Computed values

tetragonal BH4Na (P4_2/nmc), started as P-421c; PBEsol (remark: without LO-TO splitting); highest zone-center phonon frequency 2409 cm-1; vs expt.: BH4Na (crystalline BH4Na, Fm-3m): highest zone-centre phonon 2330 cm⁻¹ (powder, Raman spectroscopy)